First-principles data

tetragonal TaIrCo6 [P4/mmm]
functional: r2SCAN
remark: doubtful
formation energy: 0.01 eV/atom

rhombohedral NiZrO3 [R-3]
functional: PBEsol
formation energy: -2.22 eV/atom

ZnHf4In5 [P4/mmm]
functional: r2SCAN
formation energy: -0.15 eV/atom

tetragonal B4P3Bi [I-42m]
functional: SOGGA11
formation energy: -0.08 eV/atom

tetragonal CaCo2Ge2 [I4/mmm]
functional: PET-OMat-S (machine-learned potential)
formation energy: -0.47 eV/atom

tetragonal WO3 [P-421m]
functional: LDA
remark: doubtful: it includes the strain energy of another functional's geometry
formation energy: -2.53 eV/atom
measured: WO3 (P21/c): formation enthalpy = -201.45 kcal/mol (298 K, yellow form)

orthorhombic K2PbAs2 [Ibam]
functional: HSE06
remark: doubtful: it includes the strain energy of another functional's geometry
formation energy: -0.33 eV/atom

In2TeSe [P3m1], P3m1 order with 17% unlike pairs
functional: PET-MAD-S 1.6+D3(BJ) (machine-learned potential)
formation energy: -0.55 eV/atom

orthorhombic K2PtI3Br [Amm2]
functional: r2SCAN
formation energy: -1.23 eV/atom

monoclinic ordered Sn0.375Ge0.625S [Cm], Cm ordering, 25% unlike pairs
functional: BLYP
remark: doubtful: it includes the strain energy of another functional's geometry
formation energy: -0.28 eV/atom

monoclinic K3NaAu2As2 [Pm]
functional: HSE06
formation energy: -0.54 eV/atom

orthorhombic Mn3NiAl4 [Fmmm]
functional: r2SCAN
formation energy: -0.38 eV/atom

monoclinic KAuCl4 [C2/c]
functional: PBEsol
formation energy: -0.97 eV/atom
measured: KAuCl4 (P21/c): formation enthalpy = -609 kJ/mol (isoperibol solution calorimetry)

tetragonal Na2SeCl2Br4 [I4/m]
functional: HSE06
formation energy: -0.86 eV/atom

rhombohedral Mn3Si2 [R-3m]
functional: r2SCAN
remark: doubtful: it includes the strain energy of another functional's geometry
formation energy: -0.08 eV/atom

monoclinic BaSnTi2O6 [Cm]
functional: MACE-MPA-0 (machine-learned potential)
formation energy: -2.83 eV/atom